At the PBEsol level, AlRhPdZn [Imm2] shows a computed band gap of 0.0 eV.
According to r²SCAN-L, Mg₂Cd₄SeTe₅ [P3m1] has a computed band gap of 1.0 eV.
At the LDA level, NaLiCa₂AsP [Pmm2] (1 + 1 superlattice) shows a computed band gap of 1.6 eV.
At the HSE06 level, Sc₂HfN [Immm] (+1.2% biaxial strain in the (001) plane) shows a computed band gap of 0.0 eV.
At the HSE06 level, Ta₄NiCo [I422] (+1% uniaxial strain along [001]) shows a computed band gap of 0.0 eV.
According to HISS+SOC, TaNb₃AsN₃ [Pmm2] has a computed band gap of 0.0 eV.
According to HSE06, LiBrF₂ [P6₃/mmc] has a computed band gap of 2.4 eV.
At the HSE06 level, CdZn₂Se₃ [P3m1] (at 1.5 GPa) shows a computed band gap of 1.9 eV.
According to HSE06, SnGe₂Sb₂Te₆ [R3m] (at 6 GPa) has a computed band gap of 0.0 eV.
At the HSE06 level, SrCaZnS₃ [C2/c] shows a computed band gap of 3.2 eV.
According to PBEsol, ScPtCuIn [F4̄3m] has a computed band gap of 0.0 eV.
At the B3LYP+SOC level, Ag4TiTe4 [I-42m] shows a computed band gap of 1.8 eV.
Measurements on unstrained Mg2PN3 (Cmc21) find a band gap of 5.3 eV (powder, N K-edge X-ray emission and absorption spectroscopy). According to DD-r²SCANH, wurtzite-derived Mg₂PN₃ (+1% biaxial strain in the (100) plane) has a computed band gap of 6.0 eV.
According to HISS, AgNCO [P2₁/m] (+1% biaxial strain in the (001) plane) has a computed band gap of 5.1 eV.
When unstrained In2O3 (cubic, Ia-3) is measured, the band gap is 2.8 eV (direct). According to HSE12s, bixbyite In₂O₃ (-1.2% biaxial strain in the (001) plane) has a computed band gap of 3.0 eV.
At the rSCAN level, LaAu₂AgZn₂ [P3̄m1] shows a computed band gap of 0.0 eV.
At the r2SCAN level, Nb₅Mo₃ [P4/mmm] (at 3 GPa) shows a computed band gap of 0.0 eV.
At the HSE06 level, CuIn [C2/m] shows a computed band gap of 0.0 eV.
Experimentally, unstrained SrHfO3 (cubic perovskite, Pm-3m) has a band gap of 6.1 eV. At the DD-RSH-CAM level, SrHfO₃ [R3c] (on the lattice of CaHfO3) shows a computed band gap of 7.2 eV.
At the HSE06 level, Cs₂RuBr₅Cl [I4mm] shows a computed band gap of 1.6 eV.
At the r²SCAN+D3(BJ) level, La₂IBr₅ [Cm] shows a computed band gap of 3.0 eV.
According to HSE06, TiPt4Al [Cmmm] (+3% biaxial strain in the (001) plane) has a computed band gap of 0.0 eV.
At the LDA level, Ag₂CdSnSe₂S₂ [Pm] shows a computed band gap of 0.0 eV.
According to HISS, NbW₂Mo₉ [Immm] (+1.5% biaxial strain in the (010) plane) has a computed band gap of 0.0 eV.